Simulation summary

Ga2AlSb2As [#20] | GGA-PBEsol | speed of sound (longitudinal, polycrystalline): 4.501 km/s | speed of sound (shear waves, polycrystal): 2.579 km/s | Debye temperature derived from elastic moduli: 285.9 K
Au4Pb [#139] | GGA-PBEsol | N(E) within ~0.2 eV of E_F: 0.328 states/eV per atom
In3Ga4AlAs8 [Pm], -1% biaxial strain in the (010) plane | CAM-B3LYP | calculated band gap: 3.1 eV
Na2InBiI6 [#146] | M05 | calculated lowest direct band-gap energy E_dir: 3.202 eV
CrCdO6I [P-31m] | r²SCAN | largest on-site spin moment: 1.800 μB
K2TiWN4 [#82] | r²SCAN | E_f: -1.0 eV/atom
TaNi2Si2 [#139] | SevenNet-l3i5 (machine-learned potential) (remark: without LO-TO splitting) | maximum zone-center phonon frequency (no LO-TO splitting): 602 cm^-1
BiTe [#194] | RPA@r²SCAN | E_f: 0.2 eV/atom; vs experiment: BiTe (P-3m1): formation enthalpy = -34 kJ/mol (298 K, EMF of concentration cells)
CeSn [#221] | MACE-MPA-0 (machine-learned potential) | E_f: -0.5 eV/atom
YRu3AlSn [P6/mmm] | LDA (VWN) (remark: doubtful: it includes the strain energy of another functional's geometry) | total energy with respect to the P-6m2-ordered phase: 1.092 meV per atom
O'3-NaNiO2 [C2/m], +0.75% biaxial strain in the (001) plane | MACE-MPA-0 (machine-learned potential) | elastic strain energy: 1.132 meV per atom | avg. in-plane stress (+ = tension): 2.317 GPa
ZrAl5C4 [#156] | DFT-LDA | N(E) within ~0.2 eV of E_F: 0.315 states/eV per atom
UPt5Al2 [#139] | HISS | magnetic moment per atom: 0.3 μB per atom
FeTeCl7 [P1], at 8 GPa | HSE06+D3(BJ) | calculated band gap: 2.4 eV
UPtPb [#189] | GGA-PBEsol | cell volume per atom: 22 Å³ per atom
TaRuP [#62] | LAK | N(E) within ~0.4 eV of E_F: 0.278 states/eV per atom
Co2NiPd [P21/m] | EV93 | N(E) within ~0.2 eV of E_F: 1.096 states/eV per atom | spin polarisation near the Fermi level: -75.34 % | largest on-site spin moment: 1.819 μB
Ta3CoAu2Zn6 [#65] | GGA-PBEsol (remark: not the ground state; without LO-TO splitting) | maximum zone-center phonon frequency (no LO-TO splitting): 211 cm^-1
NiTa3Nb2Ru6 [#99] | r²SCAN | cell volume per atom: 15 Å³ per atom
La2YBiO4Te2 [#38], -2% uniaxial strain along [010] | r²SCAN | calculated band gap: 1.4 eV
Sb2O3 [#186], at 8 GPa | HSE | lattice parameter a: 7.278 Å | cell parameter along the c axis: 5.584 Å | density: 7.560 g/cm^3 | mean NN distance: 2.062 Å | shortest Sb nearest-neighbour distance: 1.977 Å | longest Sb–neighbour distance in the first coordination sphere: 2.172 Å; vs experiment: Sb2O3 (phase not stated) at ambient pressure: density = 5.82 g/cm³
InB2NSb2 [Cm] | MS-PBEl (remark: doubtful: it includes the strain energy of another functional's geometry) | E_f: 0.2 eV/atom
Mg4Sc6HfZr [#139], +2% biaxial strain in the (001) plane | HSE | cell volume per atom: 24 Å³ per atom
ordered Mg0.5Zn0.5O [#156] | PBEsol+D3(BJ) (remark: doubtful: it includes the strain energy of another functional's geometry) | E_f: -2.1 eV/atom
Co2Cu3 [R-3m] | GGA-PBEsol | E_f: 0.0 eV/atom
AgAlO2 [Pna21] | r²SCAN | E_f: -2.1 eV/atom
Ta2Nb2CN3 [#8], -1% uniaxial strain along [100] | GGA-PBEsol | N(E) within ~0.2 eV of E_F: 0.311 states/eV per atom | elastic strain energy: 1.867 meV per atom | longitudinal stress in uniaxial tension (+) or compression (−): -5.546 GPa
MoCl6 [#162], at 1 GPa | rev-vdW-DF2 (remark: doubtful) | hole eff. mass (directional harmonic avg.): 0.644 m₀
C14H14N4O4 [#2] | r²SCAN+rVV10 | cell volume per atom: 9 Å³ per atom; vs experiment: volume = 9.93 Å³/atom (298 K, diffraction)
Hf3PtS4Te4 [#160] | BEEF-vdW | N(E) within ~0.4 eV of E_F: 0.183 states/eV per atom
FeGa6Ge2 [#189] | MACE-MPA-0 (machine-learned potential) | elastic stiffness constant C11: 69.82 GPa | elastic stiffness constant C12: 69.41 GPa | elastic stiffness constant C13: 49.81 GPa | elastic stiffness constant C33: 64.41 GPa | elastic stiffness constant C44: 14.98 GPa
HfSi5N8 [#82] | HSE | calculated lowest direct band-gap energy E_dir: 4.842 eV